TiAl3-type Pd<sub>3</sub>V was studied in DFT-r2SCAN, where its V/N equals 15 A^3/atom. In the lab, Pd3V (I4/mmm) shows a volume of 14.34 Å³/atom (diffraction).
Sr2H2O2ClBr (P3m1) was studied in DFT-PBEsol, where its strong-absorption edge at α = 10 × 10⁴ cm⁻¹ equals 5.592 eV, its spectral reflectance at 589 nm equals 8.708 %, its refractive index at 589 nm equals 1.837, its extinction coefficient at 589 nm equals 0.000, its refractive index at 193 nm equals 2.575 and its extinction coefficient at 193 nm equals 0.519.
Within PET-OMat-S (machine-learned potential), Sc<sub>2</sub>Co<sub>3</sub>Ir<sub>3</sub>B<sub>4</sub> (scandium cobalt iridium boride) (P6/mmm, no. 191) (1 + 1 superlattice) is found to have a ΔH<sub>f</sub> of -0.5 eV atom⁻¹.
Within vdW-DF2, HfZrInN (hafnium zirconium indium nitride) (P2/m, no. 10) (1 + 1 superlattice) is found to have a DOS within ~0.4 eV of E<sub>F</sub> of 0.400 states/eV per atom.
Sr3NBi (P63/mmc) was studied in r2SCAN+rVV10, where its V/N equals 29 A^3/atom.
Within TASK, C49 titanium disilicide is found to have a DOS within ~0.4 eV of E<sub>F</sub> of 0.241 states/eV per atom.
ordered SnMo<sub>0.5</sub>W<sub>0.5</sub>O<sub>4</sub> (Imm2, no. 44) (1 + 1 superlattice) was studied in DFT-PBEsol (remark: doubtful), where its V/N equals 12 A^3/atom.
Within DFT-r2SCAN, the Hf-Nb-Mn compound HfNbMn<sub>2</sub> (P4/mmm, no. 123) is found to have a density of 10.66 g/cm3, a mean nearest-neighbour (NN) spacing of 2.662 angstrom, an a of 3.093 angstrom, a unit cell dimension c of 6.207 angstrom and a Nb–neighbour distance averaged over the 8 closest atoms of 2.641 angstrom.
Within optPBE-vdW, ordered Ba<sub>0.5</sub>Sr<sub>0.5</sub>AuAs (P-3m1, no. 164) (1 + 1 superlattice) is found to have a V/N of 27 A^3/atom.
Within DFT-r2SCAN, the Ta-Ir compound TaIr<sub>5</sub> (C2/m, no. 12) is found to have a DOS within ~0.4 eV of E<sub>F</sub> of 0.789 states/eV per atom.
TaRuGe (Pnma) was studied in PET-OMAD-S (machine-learned potential), where its bulk modulus B<sub>0</sub> equals 223 GPa.
Within DFT-r2SCAN, HfNb2 (Cmcm) is found to have a density of 10.42 g/cm3, a mean nearest-neighbour (NN) spacing of 2.740 angstrom, an a of 3.397 angstrom, a unit-cell parameter b of 13.75 angstrom, a unit cell dimension c of 4.974 angstrom and a Hf–neighbour distance averaged over the 14 closest atoms of 3.149 angstrom.
Within DFT-HSE06, AgH<sub>4</sub>Li<sub>3</sub>Se<sub>4</sub> (P2, no. 3) is found to have a V/N of 19 A^3/atom.
Within DFT-r2SCAN, ScHfN<sub>2</sub> (scandium hafnium nitride) (P4/mmm, no. 123) is found to have a DOS within ~0.4 eV of E<sub>F</sub> of 0.209 states/eV per atom.
cubic potassium cadmium trifluoride was studied in HSE06@PBE, where its calculated band-gap energy equals 5.0 eV.
Within DFT-r2SCAN, ordered Zr<sub>0.5</sub>Ti<sub>0.5</sub>Ge<sub>2</sub> (Amm2, no. 38) is found to have a density of 6.925 g/cm3, a mean nearest-neighbour (NN) spacing of 2.641 angstrom, an a of 3.722 angstrom, a unit-cell parameter b of 3.737 angstrom, a unit cell dimension c of 14.81 angstrom and a Zr–neighbour distance averaged over the 10 closest atoms of 2.888 angstrom.
Within TASK, GeSeS (P-4m2) (2 + 2 superlattice) is found to have a CBM effective mass of 0.26 m₀.
Ba<sub>4</sub>CuAuAs<sub>2</sub> (barium copper gold arsenide) (P4/nmm, no. 129) (2 + 2 superlattice) was studied in DFT-r2SCAN (remark: doubtful), where its CBM effective mass equals 0.17 m₀.
the Pd-Ag-Sn compound Pd<sub>2</sub>AgSn (Fm-3m, no. 225) was studied in DFT-r2SCAN, where its density equals 10.88 g/cm3, its mean nearest-neighbour (NN) spacing equals 2.793 angstrom, its a equals 6.450 angstrom and its Ag–neighbour distance averaged over the 8 closest atoms equals 2.793 angstrom.
Within MACE-MPA-0 (machine-learned potential), PdZnO<sub>2</sub> (palladium zinc oxide) (R-3m, no. 166) is found to have a V/N of 12 A^3/atom.
AcFHI (R3m, no. 160) was studied in HSE03, where its calculated band-gap energy equals 4.5 eV.
the Mo-Rh-Cu compound Mo<sub>2</sub>RhCu<sub>5</sub> (Amm2, no. 38) was studied in HSE03, where its calculated band-gap energy equals 0.0 eV.
Within DFT-r2SCAN, VCoSiGe (Pmm2) (1 + 1 superlattice) is found to have a density of 6.832 g/cm3, a mean nearest-neighbour (NN) spacing of 2.414 angstrom, an a of 3.568 angstrom, a unit-cell parameter b of 3.569 angstrom, a unit cell dimension c of 8.040 angstrom and a Ge–neighbour distance averaged over the 4 closest atoms of 2.425 angstrom.
Within DFT-r2SCAN, La2Lu2Si2O (I4/mmm) is found to have a density of 7.193 g/cm3, a mean nearest-neighbour (NN) spacing of 2.626 angstrom, an a of 4.471 angstrom, a unit cell dimension c of 16.16 angstrom and a Si–neighbour distance averaged over the 9 closest atoms of 3.148 angstrom.
reidite (ZrSiO4) (I41/a) was studied in MGGAC, where its median photon energy of the optical transitions equals 10.26 eV.
Within mBEEF, BaPbTi<sub>2</sub>O<sub>6</sub> (barium lead titanium oxide) (P4mm, no. 99) (1 + 1 superlattice) (remark: doubtful: it relaxed to a cell whose proportions differ from the given one's by over 8%) is found to have a strong-absorption edge at α = 10 × 10⁴ cm⁻¹ of 3.602 eV, a spectral reflectance at 589 nm of 18.15 %, a refractive index at 589 nm of 2.485, an extinction coefficient at 589 nm of 0.000, a refractive index at 193 nm of 2.525 and an extinction coefficient at 193 nm of 1.566.
Within DFT-HSE06, the Co-Ni-Pt compound Co<sub>3</sub>Ni<sub>3</sub>Pt<sub>2</sub> (Pmmm, no. 47) (1 + 1 superlattice) is found to have a net spin moment of 1.2 Bohr magnetons per atom.
Within DFT-PBEsol, Rb<sub>2</sub>CuAuC<sub>4</sub> (rubidium copper gold carbide) (P4/mmm, no. 123) (1 + 1 superlattice) is found to have a ⟨ε<sub>∞</sub>⟩ of 3.932, a strong-absorption edge at α = 10 × 10⁴ cm⁻¹ of 2.104 eV, a refractive index at 193 nm of 1.552, an extinction coefficient at 193 nm of 0.450 and a n<sub>∞</sub> (orientational average) of 1.983.
Within WC, SSb<sub>3</sub>Te (P2/m, no. 10) (1 + 1 superlattice) is found to have a DOS within ~0.4 eV of E<sub>F</sub> of 0.445 states/eV per atom.
Within PET-OMat-S (machine-learned potential), the Hf-Ni-Au-Al compound HfNiAuAl (P-3m1, no. 164) is found to have a V/N of 17 A^3/atom.
Within PET-OMat-S (machine-learned potential), CsAuHgSe<sub>2</sub> (cesium gold mercury selenide) (Cmme, no. 67) is found to have a V/N of 34 A^3/atom.
Within DFT-PBEsol, HgInGaS4 (P2) (2 + 2 superlattice) is found to have a ΔH<sub>f</sub> of -0.5 eV atom⁻¹.